Calculated properties

At the SevenNet-l3i5 (machine-learned potential) level, In2GaAs3 (Imm2, no. 44) shows a V/N of 27.6 Å^3/atom.
At the PET-OMAD-S (machine-learned potential) level, WC-type NbN (P-6m2) shows a V/N of 10.7 Å^3/atom. In experiments on it, the volume is 10.44 Å³/atom (diffraction).